Simulation summary

crystal	space group	system	functional	result	measured
RhSnSbO$_6$	Pc	-	Boltzmann equation in r2SCAN	relative coherence contribution to the lattice thermal conductivity at 300 K (BTE, r2SCAN) 1.59 %; max-to-min anisotropy ratio of the phonon thermal conductivity at 300 K from r²SCAN BTE calculations 1.18; lattice thermal conductivity along the least conductive direction at 300 K (r2SCAN) 20.9 W/(m·K); average frequency-normalised phonon linewidth at 300 K (Boltzmann transport, r2SCAN) 0.58 %; Tr(κ$_L$)/3 at 300 K from DFT (r2SCAN) and the Boltzmann transport equation 23.32 W/(m·K)	-
CuZn2(AsO4)2	P-1	-	r2SCAN+U	total magnetic moment per atom 0.00 μ_B/atom	-
NaGaSnP$_2$	P6$_3$mc	-	r2SCAN+rVV10	volume 22.7 Å3/atom	-
Cs$_2$S	Fm$\bar{3}$m	-	HSE06+D3	E$_{form}$ -1.23 eV per atom	Cs2S (Pnma): formation enthalpy -360 kJ/mol (298 K)
spinel ZnGa2O4	Fd-3m	temperature: 300	Boltzmann equation in the hybrid HSE06	average lattice thermal conductivity at 300 K from the Boltzmann transport equation (HSE06) 23.40 W/(m·K); HSE06 lattice thermal conductivity along the least conductive direction at 300 K 23.4 W/(m·K); max/min LTC anisotropy at 300 K (DFT-HSE06 + BTE) 1.00; average phonon linewidth-to-frequency ratio at 300 K from the Boltzmann transport equation with HSE06 1.59 %; relative coherence contribution to the lattice thermal conductivity at 300 K (BTE, HSE06) 3.16 %	thermal conductivity 22.9 W/(m K) (single crystal, 295 K, 2-omega method)
Na3La(BO3)2	P21/c	-	HSE06	total magnetic moment per atom 0.00 μ_B/atom	-
Zr$_6$N$_5$(101) surface	I4/mmm	-	r2SCAN	surface energy 1.79 J/m^2	-
ScTi$_2$VB$_8$	Fmmm	-	r2SCAN	volume 8.6 Å3/atom	-
V$_2$CCl$_2$	P$\bar{3}$m1	-	r2SCAN	maximum on-site magnetic moment 0.67 μ_B; magnetic polarization J 0.00 T; unsigned degree of spin polarisation at E$_F$ 0.00 %; magnetic energy difference ΔE = E$_{other}$ − E$_{FM}$ (lowest-energy other order) -7 meV per magnetic atom	-
LaGaTeO$_6$(2$\bar{1}$$\bar{1}$2) surface	P312	-	r2SCAN	surface energy 1.15 J/m^2	-
rhombohedral Al$_4$C$_3$	-	wavelength: 250, thickness: 2000, diameter: 50, bias: 3, gap: HSE06, bands: semilocal	AMSET (on r2SCAN's bands)	electron drift mobility in the photodiode 403.7 cm²/Vs; photodiode hole mobility μ$_h$ 33.2 cm²/Vs	-
BeWO$_4$	I4$_1$/amd	-	r2SCAN	computed minimum direct band gap 2.79 eV	-